ScAu2In (Fm-3m) by PBEsol => formation energy from the elements -0.7 eV/atom
W₃Ni (No. 221) by PET-OMat-S (machine-learned potential) => formation energy from the elements 0.2 eV/atom
MoAl₂ (No. 191) by PBEsol => formation energy from the elements -0.1 eV/atom
Ti3AlC (Pm-3m) by PET-OMat-S (machine-learned potential) => formation energy from the elements -0.6 eV/atom
WGeSi (No. 43) by revPBE (remark: doubtful: it includes the strain energy of another functional's geometry) => formation energy from the elements 0.1 eV/atom
HfTiN2 (P4/nmm) by r2SCAN (remark: doubtful: it includes the strain energy of another functional's geometry) => formation energy from the elements -2.0 eV/atom
MgZnSSe (No. 160) by PBE => formation energy from the elements -1.0 eV/atom
NiAl (No. 187) by PBEsol => formation energy from the elements -0.5 eV/atom [lab value: NiAl (CsCl type, Pm-3m): formation enthalpy -28.3 kcal/mol (298 K)]
TiSiN (No. 109) by PET-OMat-S (machine-learned potential) => formation energy from the elements -0.5 eV/atom
TaWAl₄ (No. 123) by PET-MAD-S 1.6 (machine-learned potential) => formation energy from the elements -0.1 eV/atom
SbI (No. 194) by MACE-MPA-0 (machine-learned potential) => formation energy from the elements 0.2 eV/atom
TiTa₃Al₂C₂ (No. 156) by PBEsol => formation energy from the elements -0.7 eV/atom
ordered K₀.₇₅Na₀.₂₅I (No. 221) by r2SCAN (remark: doubtful: it includes the strain energy of another functional's geometry) => formation energy from the elements -1.7 eV/atom
ordered Si₀.₅Sn₀.₅ (No. 187) by r2SCAN => formation energy from the elements 0.1 eV/atom
Al4AsSb3 (P-4m2) by PET-MAD-S 1.6 (machine-learned potential) => formation energy from the elements -0.3 eV/atom
ZrCd₂Al (No. 225) by AM05 => formation energy from the elements 0.1 eV/atom
K2NiF4-type Cs₂CdCl₄ by vdW-DF2 => formation energy from the elements -2.0 eV/atom [lab value: formation enthalpy -1326 kJ/mol (powder, 298.1 K, solution calorimetry)]
Ni3CdN (Pm-3m) by PBE (remark: doubtful: it includes the strain energy of another functional's geometry) => formation energy from the elements 0.0 eV/atom
SiC (No. 65) by TPSS (remark: doubtful: it includes the strain energy of another functional's geometry) => formation energy from the elements 0.2 eV/atom [lab value: SiC (phase not stated): formation enthalpy -65.3 kJ/mol (298 K)]
YScGaN₃ (No. 156) by LDA (remark: doubtful: it includes the strain energy of another functional's geometry) => formation energy from the elements -1.6 eV/atom
TaWCu₂ (No. 225) by PBEsol => formation energy from the elements 0.4 eV/atom
AgAl₃ (No. 139) by MACE-MPA-0 (machine-learned potential) => formation energy from the elements 0.0 eV/atom
Li₃In₂ (No. 166) by PBEsol => formation energy from the elements -0.3 eV/atom [lab value: formation enthalpy -130.5 kJ/mol, or -0.2705 eV/atom (298 K, solution calorimetry in liquid tin)]
TiVGe₂ (No. 123) by MACE-MPA-0 (machine-learned potential) => formation energy from the elements -0.2 eV/atom